{"formula": "MoAlN", "sg": "P4/nmm", "xc": "r²SCAN", "remark": "doubtful: it includes the strain energy of another functional's geometry", "ΔE_f [eV atom⁻¹]": -0.21}
{"formula": "MgZn3O4", "sg": "Amm2", "case": "-1.2% biaxial strain in the (010) plane", "xc": "GGA-PBEsol", "conduction-band effective mass [m_e]": 0.22}
{"formula": "epsilon-InSe", "sg": "P-6m2", "measured": "band gap = 1.31 eV (4 K, near-band-edge photoluminescence peak)", "xc": "LDA (VWN)", "remark": "doubtful: the gap is so narrow that the bands may be crossed or inverted", "calculated E_g (direct) [eV]": 0.098}
{"formula": "LiAc4HgGe2", "sg": "R-3m", "case": "+2% uniaxial strain along [0001]", "xc": "PET-MAD-S 1.6 (machine-learned potential)", "cell volume per atom [A^3/atom]": 30.7}
{"formula": "GaAl2N3", "sg": "Cm", "case": "Cm order with 50% unlike pairs", "xc": "GGA-PBE", "a-axis length [angstrom]": 11.58, "b [angstrom]": 3.159, "c lattice constant [angstrom]": 7.477, "volumetric mass density [g/cc]": 4.165, "nearest-neighbor distance averaged over all atoms [angstrom]": 1.912, "β angle of the conventional unit cell [deg]": 104.9}
{"formula": "AgSe", "sg": "C2/c", "xc": "PET-OMAD-S (machine-learned potential)", "ΔE relative to C2/c [meV per atom]": 0.00}
{"formula": "W2Se3Te", "sg": "P3m1", "xc": "PBE+D3(BJ)", "volumetric mass density [g/cc]": 9.736, "nearest-neighbor distance averaged over all atoms [angstrom]": 2.568, "a-axis length [angstrom]": 3.329, "c lattice constant [angstrom]": 13.01, "average nearest-neighbor distance at the 6-coordinate W site [angstrom]": 2.582}
{"formula": "L12 Ni3Mn", "sg": "Pm-3m", "measured": "saturation moment per atom = 1.1 μB (Cu3Au(L1_2) type, ordered, extrapolated to 0 K, highest reported value)", "xc": "GGA-PBE", "magnetic moment [μ_B/atom]": 1.13}
{"formula": "TiSiS4", "sg": "P-4m2", "xc": "LDA", "ΔE_f [eV atom⁻¹]": -0.94}
{"formula": "WSeTe", "case": "free-standing 2D crystal, -1% uniaxial strain in its plane, at right angles to a shortest lattice vector", "xc": "GLLB-SC", "remark": "doubtful", "conduction-band effective mass [m_e]": 0.51}
{"formula": "inverse spinel magnesium gallate", "sg": "Imma", "case": "-2.4% uniaxial strain along [010]", "xc": "GGA-PBE", "strain energy [meV per atom]": 4.854, "stress along the uniaxial loading direction (positive for tension) [GPa]": -6.238}
{"formula": "CsK3Cr2F12", "sg": "P-4m2", "xc": "PBE+U", "maximum atom-resolved spin moment [μB]": 2.010}
{"formula": "ScInSiGeO7", "sg": "P1", "case": "-2.4% biaxial strain in the (001) plane", "xc": "GGA-PBEsol", "reciprocal of the direction-averaged inverse hole effective mass [m_e]": 1.845, "strain energy [meV per atom]": 9.542, "⟨σ_∥⟩ (tension positive) [GPa]": -5.279}
{"formula": "AuIn4", "sg": "Ccce", "case": "+1% biaxial strain in the (010) plane", "xc": "GGA-PBEsol", "remark": "doubtful", "strain energy [meV per atom]": 1.028}
{"formula": "ScInN2", "sg": "Pmn21", "case": "+0.8% uniaxial strain along [001]", "xc": "GGA-PBEsol", "cell volume per atom [A^3/atom]": 14.8}
{"formula": "Ga2InBi3", "sg": "P-3m1", "xc": "GGA-PBE", "remark": "doubtful: the k-mesh, or the interpolation on it, may be too coarse", "electronic DOS in a window of about ±0.2 eV centered on the Fermi energy [states/eV per atom]": 0.539}
{"formula": "lead metaniobate (PbNb2O6)", "sg": "R3", "case": "+1.5% biaxial strain in the (0001) plane, other dimensions held", "xc": "GGA-PBEsol", "strain energy [meV per atom]": 3.332, "⟨σ_∥⟩ (tension positive) [GPa]": 2.990}
{"formula": "Ga2Se2Te", "case": "free-standing 2D crystal", "xc": "HSE", "remark": "doubtful: this k-mesh is coarse for a metal", "vacuum work function [eV]": 5.28}
{"formula": "AuInSSe", "sg": "R3m", "xc": "GGA-PBEsol", "electronic DOS in a window of about ±0.2 eV centered on the Fermi energy [states/eV per atom]": 0.497, "average Fermi velocity [10⁵ m/s]": 5.368}
{"formula": "Hf2N2S", "sg": "P6_3/mmc", "case": "-1.5% biaxial strain in the (0001) plane", "xc": "PET-OMat-S (machine-learned potential)", "remark": "without LO-TO splitting", "ω_max(Γ) [cm⁻¹]": 639}
{"formula": "Zr6MnTe2", "sg": "P-62m", "case": "-1.5% biaxial strain in the (10-10) plane", "xc": "GGA-PBE", "electronic DOS in a window of about ±0.2 eV centered on the Fermi energy [states/eV per atom]": 0.852, "degree of spin polarisation around E_F [%]": -18.39, "maximum atom-resolved spin moment [μB]": 1.227, "strain energy [meV per atom]": 5.357, "⟨σ_∥⟩ (tension positive) [GPa]": -2.694}
{"formula": "Zn6SSe4Te", "sg": "P3m1", "xc": "GGA-PBEsol", "cell volume per atom [A^3/atom]": 22.8}
{"formula": "rock-salt yttrium antimonide", "sg": "Fm-3m", "measured": "density = 5.97 g/cm³ (298 K), a = 6.163 Å (rock salt, powder XRD refinement)", "xc": "GGA-PBE", "volumetric mass density [g/cc]": 5.858, "nearest-neighbor distance averaged over all atoms [angstrom]": 3.102, "a-axis length [angstrom]": 6.205, "average nearest-neighbor distance at the 6-coordinate Sb site [angstrom]": 3.102}
{"formula": "HfZrTaN3", "sg": "P3m1", "xc": "SCAN", "remark": "doubtful: it includes the strain energy of another functional's geometry", "ΔE_f [eV atom⁻¹]": -1.64}